Calculated properties

formula; symmetry; system; method; remark; result; measured
alpha-lithium metaborate; -; at a pressure of 6 GPa; DFT (PBEsol); -; "distance from boron to the furthest atom in its first coordination sphere 1.407 Å; volumetric strain -13.80 %"; -
rhombohedral AlGaO3; R3c; uniaxial strain ε = -0.5% along [0001]; DFT-LDA; -; calculated Eg (direct) 4.304 eV; AlGaO3 (alloy, R-3c): band gap = 6.45 eV (film, XPS energy-loss onset)
Mg2ZnO3; P-3m1; +1.6% uniaxial strain along [0001]; PET-OMat-S+D3(BJ) (machine-learned potential); -; "E_strained − E_unstrained 2.252 meV/atom; uniaxial tensile stress (negative in compression) 4.729 GPa"; -
rhombohedral Ca3In3CdPb; R-3m; lattice fixed to that of Ca3La3CdPb; RPBE; -; mean density of states in a window of roughly ±0.2 eV centred on EF 0.648 states/eV per atom; -
rhombohedral scandium orthoaluminate; R32; -; GW (G0W0@PBE); -; calculated band-gap energy 7.07 eV; -
K2TaVO6; Fm-3m; -; GW (G0W0@PBEsol); -; calculated Eg (direct) 1.502 eV; -
rutile SnO2; P42/mnm; at 4.5 GPa; PBEsol+U; -; average volume per atom 11.9 Å³/atom; SnO2 (P42/mnm) at ambient pressure: volume = 11.92 Å³/atom (diffraction)
orthorhombic FeCoP; Pnma; -; DFT (PBEsol); -; "ρ_calc 7.711 g cm⁻³; mean nearest-neighbour distance 2.158 Å; a-axis lattice constant 5.578 Å; unit-cell edge length b 3.485 Å; unit-cell parameter c 6.459 Å; ⟨d⟩ from the Fe site to its 13 NNs 2.568 Å"; -
trigonal Ag2ClBr; P3m1; -; DFT (PBE); -; average volume per atom 29.6 Å³/atom; -
orthorhombic Pb2ZrGeO6; Amm2; biaxially strained by -3.6% in the (100) plane; DFT (PBE); -; "E_strained − E_unstrained 11.84 meV/atom; average in-plane stress (tensile positive) -4.116 GPa"; -
In3Al2As5; Imm2; -; DFT (PBEsol); -; "harmonic average of the effective mass of holes over crystal directions 0.082 mₑ; VRH shear modulus G 31.27 GPa; Young's modulus (Voigt–Reuss–Hill average) 80.30 GPa; Poisson's ratio (Voigt–Reuss–Hill average) 0.284; Vickers hardness (empirical model) 4.722 GPa"; -
In3GaSe3S; -; sheet, +0.75% biaxial strain in its plane; HSE06 hybrid DFT; -; calculated band-gap energy 2.16 eV; -
SnSSe; -; 2D slab, ε_biax = +1.5% in plane; PBE+D3; doubtful; ionisation energy 6.29 eV; -
PtAsCu6; Fm-3m; -; RPBE; -; DOS at the Fermi level 0.395 states/eV per atom; -
zinc-blende SiGe; -; biaxially strained by -0.75% in the (001) plane; HSE06 hybrid DFT; -; calculated Eg (direct) 2.588 eV; -
cubic Mg2TlIn; F-43m; -; DFT (PBE); -; lowest optical phonon frequency at Γ (imaginary shown as negative) 72.66 cm⁻¹; -
orthorhombic MnPtCo2Ni4; Pmm2; -; PET-OMat-S (machine-learned potential); -; E_form -0.05 eV/atom; -
tetragonal NaSnHBr2; P4/mmm; -; PET-MAD-S 1.6 (machine-learned potential); -; lowest optical phonon frequency at Γ (imaginary shown as negative) -694.9 cm⁻¹; -
rhombohedral Sc4Ti3O12; R-3; -; PW91; -; harmonic average of the effective mass of holes over crystal directions 1.010 mₑ; -
alpha-Zr; P63/mmc; -1% uniaxial strain along [11-20]; PET-OMat-S (machine-learned potential); -; "E_strained − E_unstrained 0.587 meV/atom; uniaxial tensile stress (negative in compression) -0.720 GPa"; -
rock-salt lithium bromide; -; -; r2SCAN meta-GGA; -; "Poisson's ratio (Voigt–Reuss–Hill average) 0.228; speed of sound (longitudinal, polycrystalline) 3.915 km s⁻¹; aggregate shear-wave velocity VS 2.325 km s⁻¹; elastic Debye temperature θD 278.9 K"; Poisson's ratio = 0.255 (NaCl structure, polycrystal, 298 K, Voigt-Reuss-Hill average of single-crystal constants, from single-crystal elastic constants), longitudinal speed of sound = 3.624 km/s (rock salt, 295 K, Hill average of single-crystal elastic constants, ultrasonic pulse), transverse speed of sound = 2.072 km/s (NaCl structure, polycrystal, derived from elastic constants and density, VRH average), Debye temperature = 340 K (from measurements near half the Debye temperature)
orthorhombic Y2Sc3Al2InN8; Pmm2; applied [100]–[010] shear of +1.8%; r2SCAN meta-GGA; -; calculated Eg (direct) 1.074 eV; -
Zn2SiO4; I-42d; -0.75% biaxial strain in the (001) plane; DFT (PBEsol); -; calculated Eg (direct) 2.821 eV; unstrained Zn2SiO4 (willemite, R-3): band gap = 5.4 eV
KTlBr2; P-3m1; -; r2SCAN meta-GGA; -; calculated Eg (direct) 3.634 eV; -
GaAl2As3; Cmcm; at 8 GPa; DFT (PBE); -; "a-axis lattice constant 4.014 Å; unit-cell edge length b 22.85 Å; unit-cell parameter c 5.377 Å; ρ_calc 4.694 g cm⁻³; mean nearest-neighbour distance 2.423 Å; distance from gallium to the closest atom in its first coordination shell 2.438 Å"; -
K2S2O4ClF; Pm; -3% uniaxial strain along [100]; SevenNet-l3i5 (machine-learned potential); -; "E_strained − E_unstrained 1.000 meV/atom; uniaxial tensile stress (negative in compression) -0.492 GPa"; -
cubic tungstia; -; uniaxial strain ε = +1.6% along [001]; DFT (PBEsol); -; "E_strained − E_unstrained 6.481 meV/atom; uniaxial tensile stress (negative in compression) 9.548 GPa"; -
trigonal PtCuSn2; P-3m1; -; DFT (PBE); doubtful: it includes the strain energy of another functional's geometry; E_form -0.23 eV/atom; -
rhombohedral cadmium gallium oxide; R3m; applied [1-100]–[0001] shear of +3%; DFT (PBE); -; electron effective mass m* 0.21 mₑ; -
cubic disilver oxide; -; -; WC; -; lowest optical phonon frequency at Γ (imaginary shown as negative) 40.62 cm⁻¹; -
trigonal NaCaVF6; P-31c; -; r2SCAN meta-GGA; -; net spin moment 0.22 Bohr magnetons per atom; -
trigonal HfSnS2Se2; P3m1; -; rev-vdW-DF2; -; average volume per atom 24.1 Å³/atom; -